{"formula": "FeCr2S4", "sg": "Fd-3m", "case": "-1.2% uniaxial strain along [110]", "experiment": "unstrained FeCr2S4 (Fd-3m): volume 17.83 Å³/atom (diffraction)", "xc": "SevenNet-0 (machine-learned potential)", "volume [Å³ per atom]": 17}
{"formula": "Ti4InAlO2", "sg": "P-6m2", "xc": "DFT (PBE)", "formation energy [eV per atom]": -1.4}
{"formula": "RbMg4ScAs4", "sg": "P2/m", "case": "under biaxial strain of +3% in the (001) plane", "xc": "PET-OMat-S (machine-learned potential)", "energy relative to the unstrained cell [meV/atom]": 11.97, "mean in-plane stress, positive in tension [GPa]": 2.518}
{"formula": "AgPbCrF6", "sg": "P-31c", "xc": "PBE+U", "largest spin moment on one atom [μB]": 2.920}
{"formula": "PdAu7", "sg": "Cmmm", "case": "under uniaxial strain of -3% in the [100] direction, other dimensions fixed", "xc": "WC", "remark": "doubtful", "energy relative to the unstrained cell [meV/atom]": 10.84}
{"formula": "CsCaI2Br", "sg": "Pmmm", "case": "+2% (001) biaxial strain, out-of-plane dimension fixed", "xc": "RPBE", "theoretical band gap [eV]": 3.7}
{"formula": "MgZn5O6", "sg": "P31m", "case": "-1.5% biaxial strain in the (0001) plane", "xc": "DFT (PBE)", "strain normal to the (0001) plane [%]": 1.387}
{"formula": "WMoSTe3", "sg": "P3m1", "xc": "rev-vdW-DF2", "lattice constant a [Å]": 3.441, "lattice constant c [Å]": 13.62, "density [g/cm³]": 8.261, "mean distance to the nearest neighbour [Å]": 2.636, "shortest distance from Mo to its first shell of neighbours [Å]": 2.459, "longest distance from Mo to its first shell of neighbours [Å]": 2.734}
{"formula": "cubic antiperovskite Ca3PbO", "case": "ε_[110] = +1%, uniaxial", "xc": "MACE-MPA-0 (machine-learned potential)", "energy relative to the unstrained cell [meV/atom]": 0.721, "uniaxial stress, positive in tension [GPa]": 0.967}
{"formula": "AlBN2", "sg": "P-4m2", "xc": "DFT (PBEsol)", "lowest optical phonon at the zone centre (negative if imaginary) [cm⁻¹]": 423.5, "mean electronic relative permittivity": 4.859, "long-wavelength refractive index (mean over directions)": 2.204, "birefringence (extraordinary less ordinary index)": 0.005}
{"formula": "LiBS2", "sg": "P3m1", "case": "+2% uniaxial strain along [0001]", "xc": "rev-vdW-DF2", "theoretical smallest direct gap [eV]": 1.094}
{"formula": "MnCoRh6", "sg": "P4/mmm", "case": "fixed MnCoPt6 cell", "xc": "DFT (r2SCAN)", "theoretical band gap [eV]": 0.0}